At the optB88-vdW level, SnGe3S2Se2 [Pm] (+0.8% biaxial strain in the (001) plane) shows a cell volume per atom of 25 Å3/atom.
According to RPBE, BaSiO3 [Amm2] has a cell volume per atom of 14 Å3/atom.
At the PBEsol level, TiNiGeSi [Pmn2_1] shows a cell volume per atom of 13 Å3/atom.
According to PET-OMat-S (machine-learned potential), MnS [I-4m2] (+1% biaxial strain in the (001) plane) has a cell volume per atom of 23 Å3/atom. As measured, unstrained MnS (F-43m) has a volume of 21.95 Å³/atom (diffraction).
According to PBE, AgWO3 [Pm-3m] has a cell volume per atom of 12 Å3/atom.
At the PET-OMAD-S (machine-learned potential) level, HfSi2O6 [C222] (at 3 GPa) shows a cell volume per atom of 16 Å3/atom.
According to PBEsol, nickel monophosphide [Cmcm] has a cell volume per atom of 12 Å3/atom. Experiment gives NiP (Pbca) a volume of 12.72 Å³/atom (diffraction).
According to PBE, ordered Hf0.5Zr0.5Se2 [Pmmn] has a cell volume per atom of 24 Å3/atom.
At the LDA level, PbGePAs [R3m] (at 8 GPa) shows a cell volume per atom of 23 Å3/atom.
At the PBEsol level, Zr2PtNiGe2 [P-4m2] shows a cell volume per atom of 18 Å3/atom.
According to PBE+D3(BJ), Mg2SbTe2 [P6_3/mmc] has a cell volume per atom of 27 Å3/atom.
According to PET-OMat-S (machine-learned potential), Ba2In2MnO6 [I4/mmm] has a cell volume per atom of 16 Å3/atom.
According to SevenNet-l3i5 (machine-learned potential), Zr6CN5 [C2/m] has a cell volume per atom of 12 Å3/atom.
At the PBEsol level, CaSr3 [Pm-3m] shows a cell volume per atom of 49 Å3/atom.
According to PBEsol, HfZrPdPtSi2 [Pmc2_1] (+0.8% biaxial strain parallel to (010)) has a cell volume per atom of 16 Å3/atom.
At the PBE level, R8 Si [R-3] (+1% biaxial strain in the (0001) plane) shows a cell volume per atom of 19 Å3/atom. In experiments on unstrained Si (Fd-3m), the volume is 20.02 Å³/atom (300 K, diffraction).